Computed values

With DFT (PBE), we obtain for Mn$_4$Nb$_2$O$_9$ (P$\bar{3}$c1) a volume of 11.7 Å³ per atom. When Mn4Nb2O9 (P-3c1) is measured, the volume is 11.74 Å³/atom (diffraction).